Computed values

At the r²SCAN+rVV10 level, CrO$_3$ in Ama2 (remark: doubtful: the k-points may have missed a band edge, or a crossing of bands) shows an average electron effective mass of 5.58 m₀.
According to PET-OMat-S (machine-learned potential), Cd$_2$HfGeO$_6$ in R3 has a C$_{44}$ of 78.57 GPa.
According to PET-OMAD-S (machine-learned potential), Al$_2$BN$_3$ in P3m1 has a mean atomic volume of 9.0 Å³/atom.
At the optB86b-vdW level, HfTaSi$_4$ in F222 shows an average DOS within approximately ±0.2 eV of the Fermi level of 0.229 states/eV per atom.
According to SevenNet-0 (machine-learned potential), MgAl$_3$ in Cmmm has a heat of formation of 0.01 eV/atom.
At the DFT-PBEsol level, a 2D sheet of SnCdSe$_2$ (+0.75% uniaxial strain along a shortest lattice vector) (remark: doubtful) shows a valence band maximum below the vacuum level of 5.45 eV.
Experimentally, Ba2FeMoO6 (Fm-3m) has a saturation moment per atom of 0.36 μB (powder, SQUID magnetometry). At the vdW-DF-cx level, cubic double perovskite barium iron molybdenum oxide shows a net magnetization of 0.40 μB per atom.
According to MACE-MPA-0 (machine-learned potential), Y2Pt2AsSb in R3m has a shear modulus (VRH average) of 32.70 GPa, a polycrystalline Young's modulus (Hill) of 88.86 GPa, a C$_{11}$ of 154.6 GPa, a C$_{12}$ of 83.32 GPa, a C$_{13}$ of 75.93 GPa and a C$_{33}$ of 163.4 GPa.
According to DFT-r2SCAN, SnBi in Cmce has a mean atomic volume of 29.8 Å³/atom.
According to r²SCAN+rVV10, PbSn$_3$O$_4$ in Cm has a harmonic average of the effective mass of holes over crystal directions of 0.887 m₀.
According to DFT-PBEsol, VMnP in P4/nmm (+3% biaxial strain in the (110) plane, other dimensions held) (remark: doubtful) has an average DOS within approximately ±0.2 eV of the Fermi level of 0.846 states/eV per atom, a spin polarization P close to the Fermi level of -28.81 % and a largest atomic spin magnetic moment of 1.664 μ_B.
According to PBE+D3(BJ), CuSe in P4/nmm has an average DOS within approximately ±0.2 eV of the Fermi level of 0.685 states/eV per atom, a ⟨v$_F$⟩ of 4.710 10⁵ m/s and an energy relative to the P63/mmc phase of 25.30 meV atom⁻¹.
At the PET-OMat-S (machine-learned potential) level, CaTiCo$_{10}$ in P6/mmm shows a heat of formation of 0.07 eV/atom.
According to DFT-PBE, TeMoO$_6$ in P4mm has a mean atomic volume of 14.0 Å³/atom.
According to PBE+D3(BJ), SrH$_4$O$_3$ in Pmc2$_1$ (+1.6% biaxial strain in the (100) plane) has a mean atomic volume of 9.5 Å³/atom.
Experiment gives Ga0.5In0.5As (alloy, F-43m) a band gap of 0.72 eV (polycrystal, 300 K, direct, n = 5e16 to 2.5e18 cm-3, photoconductivity). At the DFT-PBEsol level, CuAu-I ordered InGaAs$_2$ in P$\bar{4}$m2 (at 3 GPa) (remark: doubtful: the gap is so narrow that the bands may be crossed or inverted) shows a calculated smallest direct gap of 0.081 eV.
At the r²SCAN+rVV10 level, TiMoS$_4$ in P$\bar{6}$m2 (+1.5% biaxial strain in the (0001) plane) shows a calculated band gap E$_g$ of 0.00 eV.
At the DFT-PBE level, a 2D sheet of InAl$_2$GaSe$_6$ (+3.6% biaxial strain in its plane) (remark: doubtful) shows a valence band maximum below the vacuum level of 6.06 eV.
According to GFN1-xTB (tight binding), TiO$_2$-II (-1.5% biaxial strain in the (001) plane, other dimensions held) has a strain energy E$_s$ of 4.195 meV atom⁻¹ and a mean in-plane normal stress in the tension-positive convention of -5.075 GPa.
At the DFT-PBE level, Ba$_2$FeNbO$_6$ in P4/mmm (-1.6% biaxial strain in the (110) plane) shows a net magnetization of 0.44 μB per atom.
At the PET-OMAD-S+D3(BJ) (machine-learned potential) level, YSc4N5 in Immm (+0.8% biaxial strain in the (001) plane) shows a mean atomic volume of 11.6 Å³/atom.
When GeO2 (P42/mnm) is measured, the band gap is 4.68 eV (rutile, 10 K, optical absorption). According to GW (G0W0 from PBE), rutile GeO$_2$ in P4$_2$/mnm has a calculated smallest direct gap of 3.056 eV.
At the DFT-r2SCAN level, BaCrSb$_2$ in I4/mmm (at 6 GPa) shows a net magnetization of 0.00 μB per atom.
At the DFT-PBEsol level, CoGe$_2$ in Cmce shows a longest Ge bond length in the first coordination shell of 2.980 Å.
According to DFT-PBE, a sheet of ZrSe2 has an electron affinity of 5.12 eV.
At the PBE+U level, NaTi2Ni6O13 in R-3 shows a largest atomic spin magnetic moment of 1.510 μ_B.
At the DFT-PBE level, SnSiGe2O8 in P2/m (remark: without LO-TO splitting) shows a highest phonon wavenumber at q = 0 (without LO–TO splitting) of 814 cm-1.
At the DFT-PBE level, NiAgIn4 in I422 (+0.5% biaxial strain in the (001) plane) shows a strain component in the direction normal to (001) of -0.472 %.
At the SevenNet-l3i5 (machine-learned potential) level, TaAl$_2$ in Cmmm shows a heat of formation of -0.32 eV/atom.
According to PET-OMAD-S (machine-learned potential), HfTi$_2$MoSi$_8$ in Pm has a shear modulus (VRH average) of 84.86 GPa, a polycrystalline Young's modulus (Hill) of 212.2 GPa, a Poisson's ratio (Voigt–Reuss–Hill average) of 0.250, a speed of sound (longitudinal, polycrystalline) of 6.664 km s⁻¹, a transverse elastic wave velocity in the polycrystal of 3.845 km s⁻¹ and a Θ$_D$ (elastic) of 523.1 K.
At the DFT-PBE level, Ni9ErP5 in P6_3/mmc, hexagonal shows a unit-cell edge length a of 6.477 Å and a cell length c of 10.58 Å.
In the lab, unstrained MnBi2Te4 (R-3m) shows an ordered moment of 4.04 μB (for Mn, 10 K, neutron powder diffraction). At the DFT-r2SCAN level, MnBi$_2$Te$_4$ in R$\bar{3}$m (-4.5% uniaxial strain along [11-20]) shows a largest atomic spin magnetic moment of 4.320 μ_B.